DFT results

Task: estimate the r²SCAN+rVV10 result for Co20TaSe42 (R-3).
Answer: V/N 18.1 A^3/atom

Task: estimate the HSE06 result for CuTa2O6 (P21/c).
Answer: maximum local moment m_max 0.78 Bohr magnetons, saturation magnetisation μ_0M_s 0.00 T and ferromagnetic stabilization energy relative to the lowest competing magnetic order -2 meV per magnetic atom

Task: estimate the r²SCAN+rVV10 result for GaAlSe3 (Cc).
Answer: E_form -0.84 eV/atom

Q: What does r²SCAN+rVV10 give for Rb2InAlS4 (C2)?
A: The V/N is 29.4 A^3/atom.

Q: What does r2SCAN give for InMo3Te3 (P63/m)?
A: The magnetization M is 0.00 μB/atom.

Task: estimate the r2SCAN result for Sc3BiN (Cmcm) (remark: the magnetic order is undecided).
Answer: maximum local moment m_max 0.11 Bohr magnetons, saturation magnetisation μ_0M_s 0.04 T and spin polarization ratio at the Fermi energy (absolute value) 24 %

Task: estimate the r2SCAN result for Li2Ca2MgSn2Te6 (R-3m).
Answer: V/N 29.4 A^3/atom

Task: estimate the r2SCAN result for MgAl2SiC3 (Pbca).
Answer: crystal density 3.08 g/cm³ and cohesive energy 5.40 eV/atom

Q: What does r²SCAN+rVV10 give for CaTh2N3 (P-3m1)?
A: The crystal density is 8.98 g/cm³, the E_hull (compound itself excluded from the hull) is 29 meV atom⁻¹, the cohesive energy is 6.56 eV/atom and the total DOS at the Fermi energy is 0.26 per eV per atom.

Task: estimate the r2SCAN result for Tb2CdS4 (Pnma).
Answer: hydrogenic donor binding energy 61.7 meV, donor Bohr radius 8.2 Å and static permittivity ε_s in the screened Coulomb potential of a point charge 14.2

Q: What does an optimally tuned hybrid with spin-orbit coupling give for cadmium orthoborate (Cd3(BO3)2) (Pnnm)?
A: The computed band gap is 4.37 eV.

Task: estimate the PBEsol result for Tc3As (C2/m).
Answer: crystal density 11.03 g/cm³, E_hull (compound itself excluded from the hull) 42 meV atom⁻¹ and total DOS at the Fermi energy 0.64 per eV per atom

Q: What does r2SCAN give for interstitial He in RbLaZr7O16 (R3)?
A: The change in the cell's net magnetic moment due to a single helium interstitial is 0.00 Bohr magnetons.

Task: estimate the r²SCAN+rVV10 result for Cs4Ta2Ni3Zn2As7 (P-4m2).
Answer: crystal density 6.13 g/cm³, E_hull (compound itself excluded from the hull) 32 meV atom⁻¹, cohesive energy 3.82 eV/atom and total DOS at the Fermi energy 0.23 per eV per atom

Q: What does r2SCAN give for Tb4Ru7Si6 (Im-3m)?
A: The crystal density is 8.96 g/cm³, the E_hull (compound itself excluded from the hull) is 166 meV atom⁻¹ and the total DOS at the Fermi energy is 0.51 per eV per atom.

Task: estimate the the study of adsorption in the RPA (on RPBE's orbitals and structures) result for the (010) Mg4NbRh4Al surface (Cmmm) (sites: 2).
Answer: E_top − E_other for CO (RPA, most favorable other site) 0.13 eV

Q: What does HSE06 give for LiSiAsTe (Pca21)?
A: The computed band gap is 2.01 eV.

Q: What does r2SCAN give for Co2NbIn (Fm-3m)?
A: The V/N is 14.5 A^3/atom.

Task: estimate the r²SCAN+rVV10 result for the (013) AgInSnSe2S2 surface (Imma).
Answer: specific surface energy 0.55 J/m^2

Q: What does HSE06 give for Cs2NaBiO3 (P213)?
A: The computed lowest direct bandgap is 3.89 eV, the bandgap calculated with spin–orbit coupling (SOC) is 3.79 eV, the crystal density is 4.64 g/cm³ and the E_hull (compound itself excluded from the hull) is 37 meV atom⁻¹.

Q: What does r²SCAN+D4 give for the (0001) surface of La3As2Cl2 (R-3m)?
A: The work function is 3.73 eV.

Q: What does r2SCAN give for Ir2SnTe (P-6m2)?
A: The magnetization M is 0.00 μB/atom.

Task: estimate the r²SCAN+rVV10 result for the (100) ordered Na1.5Li1.5Sb surface (P-4m2).
Answer: specific surface energy 0.52 J/m^2

Task: estimate the HSE06 result for BaWS4 (Pnma).
Answer: computed band gap 2.18 eV

Q: What does r2SCAN give for Ni12Si (Im-3)?
A: The maximum local moment m_max is 0.68 Bohr magnetons, the saturation magnetisation μ_0M_s is 0.61 T, the spin polarization ratio at the Fermi energy (absolute value) is 69 % and the ferromagnetic stabilization energy relative to the lowest competing magnetic order is 46 meV per magnetic atom.

Q: What does r2SCAN give for TaRh5Bi2 (I4/mmm)?
A: The E_form is -0.26 eV/atom.

Task: estimate the r2SCAN result for Ag22Cu8TiTa8MoTe40 (P-4).
Answer: E_form -0.28 eV/atom

Task: estimate the r2SCAN result for BaBe2WN4 (P31c).
Answer: E_form -1.06 eV/atom

Task: estimate the HSE06 result for Mn11ScGe11O33(BO3) (P1).
Answer: V/N 11.8 A^3/atom

Q: What does r2SCAN give for LaZr2N3 (P63/mmc)?
A: The V/N is 13.7 A^3/atom.

Q: What does revTPSS give for ordered Ga0.5Al0.5 (P4/nmm)?
A: The V/N is 16.6 A^3/atom.

Task: estimate the HSE06 result for MgZn3Te4 (P-43m).
Answer: computed band gap 2.37 eV
As measured, MgZn3Te4 (alloy, F-43m) has a band gap of 2.4 eV (UV-vis-NIR transmittance).